crystal, space group, case, theory, remark, result, observed
SiGe7, P-4m2, -2% uniaxial strain along [110], hybrid DFT (HSE06), -, "theoretical smallest direct gap 1.045 eV; energy relative to the unstrained cell 3.062 meV/atom; uniaxial stress, positive in tension -2.148 GPa", -
Be₂Hg₄TeSe₅, "Cm, monoclinic", -, DFT-PBEsol, -, theoretical smallest direct gap 0.198 eV, -
ordered In₀.₅Al₀.₅Sb, "P4̄m2, tetragonal", "(001) biaxial strain, ε = +0.8%", LAK, -, theoretical smallest direct gap 0.700 eV, -
CaC₂N₂Se₂, "C2/c, monoclinic", uniaxially strained by +1.2% along [010], r2SCAN+D3(BJ), -, theoretical smallest direct gap 3.420 eV, -
CdSiP2, I-42d, -, hybrid DFT (HSE06), -, theoretical smallest direct gap 2.038 eV, "smallest direct gap 2.75 eV (chalcopyrite, 300 K, electroreflectance)"
KCaSb, "P6₃/mmc, hexagonal", -, PBE0-1/3, -, theoretical smallest direct gap 2.276 eV, -
CsLi₂P, "R3̄m, rhombohedral", -, DFT-PBEsol, -, theoretical smallest direct gap 0.613 eV, -
ScIn₃S₆, "R3, rhombohedral", -, WC, -, theoretical smallest direct gap 1.427 eV, -
BaHBrCl, "Pm, monoclinic", "(001) biaxial strain, ε = +1%", mTASK, -, theoretical smallest direct gap 7.927 eV, -
LiScPtSi, F-43m, +2% biaxial strain in the (001) plane, DFT-PBEsol, -, theoretical smallest direct gap 1.580 eV, -
ZnAl₂SiN₄, "Pm, monoclinic", -, hybrid DFT (HSE06), -, theoretical smallest direct gap 3.911 eV, -
LaLu₃Se₄F₄, "Imm2, orthorhombic", using the LaLu₃S₄F₄ cell parameters, DFT (r2SCAN), -, theoretical smallest direct gap 2.100 eV, -
ordered Mg₀.₅Hg₀.₅S, "R3̄m, rhombohedral", -, DFT (r2SCAN), -, theoretical smallest direct gap 2.326 eV, -
PbHg2ZnTe4, P3m1, -, r2SCAN0, "doubtful: the step to a band edge, which was taken from another method's bands, may not hold here", theoretical smallest direct gap 1.534 eV, -
MgGa₂PbN₄, "I4̄2m, tetragonal", -, hybrid DFT (HSE06), -, theoretical smallest direct gap 1.599 eV, -
CdHg₂Zn₂S₅, "R3m, rhombohedral", -, hybrid DFT (HSE06), -, theoretical smallest direct gap 1.462 eV; hole mass (harmonic mean over directions) 0.337 m_e, -
ordered Mg₀.₅Zn₀.₅O, "I4₁/amd, tetragonal", "(001) biaxial strain, ε = -0.75%", AM05, -, theoretical smallest direct gap 3.156 eV, "Mg0.5Zn0.5O (alloy, P63mc): band gap 4.5 eV (film)"
NaYSe2, P-3m1, on the lattice of NaInSe2, DD-PBE0, -, theoretical smallest direct gap 3.425 eV, -
Pb₃CdS₂Se₂, "R3m, rhombohedral", -, DD-r2SCANH, -, theoretical smallest direct gap 1.118 eV, -
Cs₂AgIrCl₆, "P3̄m1, trigonal", -, DFT (LDA), -, theoretical smallest direct gap 1.709 eV, -
Al4P3As, P-4m2, -, DFT (r2SCAN), -, theoretical smallest direct gap 1.831 eV, -
Mg₂SiO₄, "I4̄2d, tetragonal", 6 GPa, DFT-PBEsol, -, theoretical smallest direct gap 5.243 eV, "Mg2SiO4 (forsterite, Pnma) at ambient pressure: band gap 8.8 eV (298 K, approximate value)"
MgInAlSe₄, "I4̄, tetragonal", "+1.5% biaxial strain in (110), no Poisson relaxation", hybrid DFT (HSE06), -, theoretical smallest direct gap 2.766 eV, -
InGaAlP3, P63mc, -, HSE12, -, theoretical smallest direct gap 2.165 eV, -